First-principles data

B1 tantalum carbide
functional: GGA-PBE
volume: 11.1 Å³/atom
experimental value: volume = 11.04 Å³/atom (diffraction)

half-Heusler BiCoHf
functional: PET-OMat-S (machine-learned potential)
volume: 19.8 Å³/atom

Ir6WNb (space group No. 187), uniaxial strain ε = +1% along [0001]
functional: CHGNet 0.3.0 (machine-learned potential)
volume: 15.0 Å³/atom

HfZrSi2O8 (space group I-4m2)
functional: GGA-PBE
volume: 11.1 Å³/atom

ZrSnPb2O6 (space group No. 123), at p = 12 GPa
functional: GGA-PBEsol
volume: 13.0 Å³/atom

HfNbN2 (space group P3m1)
functional: GGA-PBE
volume: 14.1 Å³/atom

wurtzite cadmium telluride (space group No. 186), at p = 0.5 GPa
functional: GGA-PBE
volume: 35.7 Å³/atom
experimental value: CdTe (F-43m) at ambient pressure: volume = 34.01 Å³/atom (diffraction)

CSi9 (space group No. 44)
functional: GGA-PBEsol
volume: 17.7 Å³/atom